Computed values

At the GGA-PBEsol level, tetragonal WCu$_{4}$ (No. 87) shows a product of resistivity and electron mean free path in the ab plane of 12.72 10⁻¹⁶ Ω m², a ρλ product along [001] of 13.60 10⁻¹⁶ Ω m², a Poisson's ratio from the Hill-averaged bulk and shear moduli of 0.410, a longitudinal sound velocity v$_{l}$ (polycrystalline) of 4.614 km/s, a transverse elastic wave velocity in the polycrystal of 1.805 km/s and a Debye temperature from elastic constants of 264.1 K.
According to GGA-PBEsol, tetragonal Cu$_{3}$AlS$_{4}$ (No. 121) (uniaxial [001] strain of +2.25%, laterally clamped) has a calculated bandgap of 0.00 eV.
According to HSE, Ba3NBi (P63/mmc) has a density of 6.142 g/cc, a mean distance to the closest neighbouring atom of 2.910 Å, a lattice parameter a of 7.689 Å, a c of 6.707 Å and a mean Bi-site bond distance (CN = 12) of 3.972 Å. As measured, Ba3NBi (P63/mmc) has a = 7.611, c = 6.679 Å (2H, BaNiO3 type).
According to r²SCAN, orthorhombic InAl$_{2}$NAs$_{2}$ (No. 71) (remark: doubtful: it relaxed to a cell whose proportions differ from the given one's by over 8%; without LO-TO splitting) has a highest optical phonon frequency at Γ of 362 1/cm.
At the r²SCAN level, La2NiSi (R3m) (on the lattice of La2NiGa) shows a mean density of states in a window of roughly ±0.2 eV centred on E$_{F}$ of 0.681 states/eV per atom, a mean carrier speed at the Fermi energy of 2.610 10⁵ m/s, a direction-averaged ω$_{p}$ of 2.219 eV, a Drude plasma frequency for light polarized in the basal plane of 2.253 eV, a c-axis unscreened plasma energy of 2.148 eV and an orientationally averaged ρλ figure of merit of 32.49 10⁻¹⁶ Ω m².
According to vdW-DF-cx, trigonal SiO$_{2}$ (No. 164) has an average volume per atom of 9.7 Å^3/atom. When SiO2 (P3221) is measured, the volume is 13.03 Å³/atom (diffraction).
According to GGA-PBEsol, monoclinic Hg$_{3}$STe$_{2}$ (No. 5) has a transverse elastic wave velocity in the polycrystal of 1.203 km/s and a Debye temperature from elastic constants of 131.1 K.
According to LDA (VWN), Mg4VO5 (I4/m) (remark: not the ground state) has a net magnetic moment μ of 0.30 μB/atom.